Nb₂PtCo₃ [R3̄m]
functional: HSE06
calculated energy gap: 0.00 eV

NaAgI₆ [P1̄]
functional: r2SCAN+SOC
calculated energy gap: 0.35 eV

hexagonal chromium disilicide, +1% uniaxial strain along [11-20]
functional: r2SCAN
calculated energy gap: 0.56 eV
expt.: unstrained CrSi2 (P6222): band gap 0.35 eV

Cu₂AlBO₄ [I4̄]
functional: AK13
calculated energy gap: 0.74 eV

CoAlCl₆ [C2/c]
functional: optB88-vdW
calculated energy gap: 1.07 eV

Mo₂Al₃ [I4/mmm], +2.4% biaxial strain in the (001) plane, other dimensions held
functional: HSE06
calculated energy gap: 0.00 eV

C2H6IN [Pbca]
functional: DD-PBE0+SOC
calculated energy gap: 4.94 eV

MgCd₂Se₃ [P3m1], on the lattice of MgCd2S3
functional: r2SCAN
calculated energy gap: 1.86 eV

MgCd₂Zn₃Te₆ [Cm], -1.5% biaxial strain in the (010) plane
functional: PBEsol
calculated energy gap: 0.92 eV

CH₄N₂Se [P4̄2₁m], +3% biaxial strain in the (001) plane
functional: r2SCAN+D3(BJ)
calculated energy gap: 3.71 eV

C₄H₁₀NO₅Re [Pca2₁], at 0.5 GPa
functional: HSEsol+SOC
calculated energy gap: 5.25 eV

indium(I) selenide [C2/m]
functional: WC
calculated energy gap: 0.00 eV

Cs₃AgGe₄ [Pmmn]
functional: r2SCAN
calculated energy gap: 1.15 eV

YAu₂Sn₂ [P4/nmm]
functional: HSEsol
calculated energy gap: 0.00 eV

Sr₂ScIn₃O₈ [R3̄m], on the lattice of Sr2In3GaO8
functional: HSE06
calculated energy gap: 3.71 eV

MgGeIn₂Sb₂O₈ [Cm]
functional: PBEsol
calculated energy gap: 1.86 eV

Cd₃SnSe₄ [I4̄2m]
functional: HSE06
calculated energy gap: 1.61 eV

Fe₅Si [P3̄m1]
functional: r2SCAN
calculated energy gap: 0.00 eV

VCdBr4 [C2/m], spins 120° spiral
functional: LDA
calculated energy gap: 0.74 eV

BaCu2Si [Pmmn]
functional: HSE06
calculated energy gap: 0.00 eV

ZrTaW₂C₄ [C2/m], at 4.5 GPa
functional: M11-L
calculated energy gap: 0.00 eV

MgMoIr₂ [P4/mmm]
functional: LDA
calculated energy gap: 0.00 eV

zinc silicon phosphide [Pna2₁]
functional: HSE06
calculated energy gap: 2.27 eV
expt.: ZnSiP2 (I-42d): band gap 2.2 eV (approximate value)

Ba₂AsH [P4/nmm]
functional: vdW-DF3-opt2
calculated energy gap: 0.63 eV

Fe₂AgS₄ [Fd3̄m]
functional: PBEsol
remark: not the ground state
calculated energy gap: 0.00 eV

Sc₂CrCo₉ [P4/mmm]
functional: AM05
remark: doubtful
calculated energy gap: 0.00 eV

Ag2ZnSiS4 [Pc], +0.5% uniaxial strain along [001]
functional: HSE06
calculated energy gap: 2.96 eV
expt.: unstrained Ag2ZnSiS4 (monoclinic, Pc): band gap 3.28 eV (direct)

Co₃RuAl₂ [Cm]
functional: HISS
remark: doubtful: the cell isn't fully relaxed
calculated energy gap: 0.00 eV

Ni₃Cu₇ [Cm]
functional: BEEF-vdW
calculated energy gap: 0.00 eV

La₄SnSe₃ [I4/mmm], -0.75% uniaxial strain along [110]
functional: PBEsol
calculated energy gap: 0.00 eV

Sr₂Pt₃Ag₄ [Fmmm]
functional: HSE06
calculated energy gap: 0.00 eV

TaPt [Pmma]
functional: HSE06
calculated energy gap: 0.00 eV
expt.: TaPt (phase not stated): band gap 0 eV (a metal, no gap)